Calculated properties

1. ZnGa4As4S [R3m]: r²SCAN with HSE06 band edges p-type doping limit above the VBM -0.40 eV, n-type doping limit below the CBM 0.37 eV
2. CsOH·3H2O [P21/c], (100) surface, ending in half a plane of H over half a plane of O, half a plane of H and 2 H: r²SCAN+rVV10 γ_surf 0.37 J/m^2
3. AuAlSe2 [Ibam, no. 72], Al-on-Se antisite defect (Al_{Se}): r²SCAN+rVV10 with HSE06 band edges triple acceptor level (2−/3−) above E_v 1.68 eV, triple acceptor level (2−/3−) below E_c 0.36 eV
4. Ni3Sn [Pmmn], (010) surface, ending in half a plane of Ni over NiSn: r2SCAN γ_surf 1.88 J/m^2
5. Ag2V3TeS6 [Pm, no. 6]: r2SCAN cell volume per atom 18.1 Å³ per atom [measured: Ag2V3TeS6 (P-62m): volume 17.74 Å³/atom (293 K, diffraction)]
6. delta-niobium mononitride, dilute B-for-N substitution (B_{N}): r2SCAN (remark: with a chemical potential of -1.78 eV for the replaced atom) solution energy relative to the elemental solute -1.04 eV
7. 2H-silver ferrite(10-10), AgO2 termination above 2 Fe: r²SCAN+U μ_loc (topmost Fe atoms) 3.87 μ_B
8. Sr2FeO3F [P4/nmm], neutral O vacancy, site 4f at 0.75 0.25 0.25, O-rich: r²SCAN+U Δμ_tot 0.0 μ_B
9. KCuZrSe3 [Cmcm, no. 63], K vacancy defect (Vac_{K}): DD-RSH-CAM acceptor level (0/1−) above E_v 0.00 eV, acceptor level (0/1−) below E_c 1.26 eV
10. cubic scandia, Fe interstitial defect (Fe_{i}): DD-RSH-CAM (remark: further charges may be stable) donor level (1+/0) above E_v 6.58 eV, donor level (1+/0) below E_c 0.71 eV
11. Ga5P3Se3 [Pmm2, no. 25], Se-on-Ga antisite defect (Se_{Ga}), Wyck. 2h, x/a = 0.5, y/b = 0.16, z/c = 0.5, allowed chemical potentials that minimize the defect's E_f: r²SCAN with HSE06 band edges (remark: further charges may be stable) energy of defect formation with the Fermi level at the gap centre 2.50 eV
12. rock-salt NaBr [Fm-3m], (210) surface, ending in half a plane of NaBr over NaBr, from the bulk band edges: r²SCAN+rVV10 E_vac − E_VBM 6.64 eV
13. monoclinic digallium triselenide, Ga-on-Se antisite defect (Ga_{Se}), 4a (0.13, 0.41, 0.36): r²SCAN with HSE06 band edges (remark: further charges may be stable) unpaired electron number in the q = +3 state 0.00, unpaired electron number in the q = +1 state 0.00, unpaired electron number in the q = 0 state 1, unpaired electron number in the q = -1 state 0.00
14. orthorhombic lanthanum gallate, Ga vacancy defect (Vac_{Ga}): r²SCAN with HSE06 band edges (remark: further charges may be stable) full width at half maximum of the emission band at 300 K for electron capture at charge -2 0.63 eV
15. ordered Mg0.5Cd0.5O [R-3m, no. 166], Cl-for-O substitution (Cl_{O}), optimal growth conditions for forming the defect: r²SCAN with HSE06 band edges energy of defect formation with the Fermi level at the gap centre 1.33 eV
16. α-SnO [P4/nmm], interstitial O, in the growth that favours it most: r²SCAN+rVV10 with HSE06 band edges (remark: further charges may be stable) energy of formation for net charge 0 with the electron chemical potential at the VBM 1.17 eV, energy of formation for net charge -1 with the electron chemical potential at the VBM 2.34 eV
17. Hf0.857W0.143Se2 [P-3m1, no. 164], statistically disordered mixed crystal: r²SCAN+rVV10 heat of mixing 24.1 meV/atom, alloy interaction parameter 0.591 eV per shared site, net spin moment m_s 0.03 μB/atom, density 7.57 g/cm3, deviation from Vegard's law, (V − V_Vegard)/V_Vegard 0.3 %
18. HfO2 (hafnia) [P2_1/c, no. 14], diffusion of the Y_{Hf}-Vac_{Hf} complex, monoclinic, q=-5: r2SCAN (remark: The guest and the vacancy have formal charges of one sign, so they may repel, and be kept together only by the definition) migration barrier along [0 0 1] 2.60 eV, highest transition-state energy among solute hops 2.27 eV, diffusion barrier in the (1 0 0) plane (upper limit) 3.12 eV, upper-bound migration barrier for 3D percolation 3.96 eV
19. Si2N2O (disilicon dinitride oxide) [Cmc2_1, no. 36], B–B complex (B_{Si}–B_{Si}): r2SCAN (remark: the host may rearrange around B_Si–B_Si(+1); the host may rearrange around B_Si–B_Si(0)) donor level (1+/0) above E_v 0.45 eV
20. SiAs4Se8(311) [F-43m, no. 216], As termination above half a plane of Se and As, from the bulk band edges: HSE06 E_vac − E_VBM 5.26 eV
21. SrYF5 [C2/c, no. 15], F vacancy defect (Vac_{F}), on the 8f position with (x, y, z) = (0.24, 0.46, 0.6): r²SCAN with HSE06 band edges (remark: further charges may be stable) FWHM at 300 K of the luminescence from hole capture by a centre of charge 0 0.82 eV
22. 3C-gallium(III) phosphide, Si–Zn complex (Si_{Ga}–Zn_{Ga}): HSE06 spin magnetic moment in the 0 charge state 0 μ_B
23. Cu2CdGeSe4 [Pmn21], self-trapped hole: r2SCAN (remark: no self-trapped carrier was found) self-trapping energy E_ST 0.00 eV
24. ZrPtBi [I4/mmm]: r²SCAN+rVV10 N(E_F) with SOC 0.44 per eV per atom